Simulation summary

At the DFT-PBEsol level, a nanosheet of Sb2 Se3 shows a lattice constant a of 3.995 Å and a height between the outermost atoms of 6.851 Å.
At the PBE0@PBE level, hexagonal GaN shows a calculated smallest direct gap of 3.871 eV. Experimentally, GaN (P63mc) has a band gap of 3.3 eV (wurtzite).
At the PET-OMAD-S (machine-learned potential) level, a neutral Te interstitial in Hf2SSeTe2 (Cm) (36-atom cell, from the pure elements) (remark: doubtful: it includes the strain energy of another functional's geometry) shows a formation energy of 1.97 eV.
At the DFT-PBEsol level, Mg2 O4 Si1 (P-3m1, #164) shows a lattice constant a of 5.950 Å and a lattice constant c of 4.793 Å.
At the DFT-PBE level, a nanosheet of Br1 Cl5 Cr2 (remark: doubtful: it includes the strain energy of another functional's geometry) shows a formation energy of -1.14 eV per atom.
According to GFN1-xTB (tight binding), P<sub>Se</sub> (site 7 of 7) in S1 Se7 Ti4 (Pm, #6) (1 of 28 replaced) has a density of states within about 0.4 eV of the Fermi level of 0.843 states/eV per atom.
According to DFT-r2SCAN, a (1 1 0)-oriented surface of bcc Ra (film thickness 14.3 Å) has a work function of 2.31 eV.
At the RPBE level, V<sub>W</sub> (q = 0) in C2 Si1 W1 (P6<sub>3</sub>mc, #186) (32-atom host supercell) shows a density of states within about 0.4 eV of the Fermi level of 0.316 states/eV per atom.
According to PBE+D4, the (100) surface of β-Ga2O3 (C2/m) (12.1 Å film) has an electron affinity of 5.05 eV. Experimentally, it has an electron affinity of 4 eV (single crystal, (100) face, photoemission spectroscopy).
At the HSE06@PBE level, a (1 1 0)-oriented surface of Ge1 O4 Si1 (I4<sub>1</sub>md, #109) (film thickness 8.6 Å) shows an ionization potential of 9.84 eV.
According to DFT-PBEsol, a (11-20)-oriented surface of Sb2 Sr1 Zn2 (P-3m1, #164) (film thickness 4.5 Å) has a mean distance to the nearest neighbour of 2.756 Å, a distance between the film's outermost nuclei of 2.715 Å and a shortest distance between two atoms of 2.628 Å.
According to DFT-PBEsol, Li<sub>Cu</sub> in Al3 Cu1 Ni1 (P-3m1, #164) (1 of 6 replaced) has a substitution energy of 0.76 eV.
According to Stillinger-Weber (force field), a sheet of W3TeS5 has a highest zone-centre vibration of the computed cell of 483.3 cm⁻¹.
According to PBE+D3(BJ), a neutral In-on-As antisite in InGaPAs (R3m) (under -0.75% of biaxial strain in the (0001) plane (on the ordered crystal's own axes), 28-atom cell) (remark: doubtful) has a net spin moment of the cell of 0.270 μB and a largest spin moment on one atom of 0.060 μB.
At the DFT-PBE level, V<sub>N</sub> (q = 0) in WC-type TaN (36-atom host supercell) (remark: doubtful) shows a density of states within about 0.4 eV of the Fermi level of 0.161 states/eV per atom.
According to EAM (force field), Co2Ni2Cu (R-3m) (remark: without LO-TO splitting) has a highest zone-center phonon frequency of 304 cm⁻¹.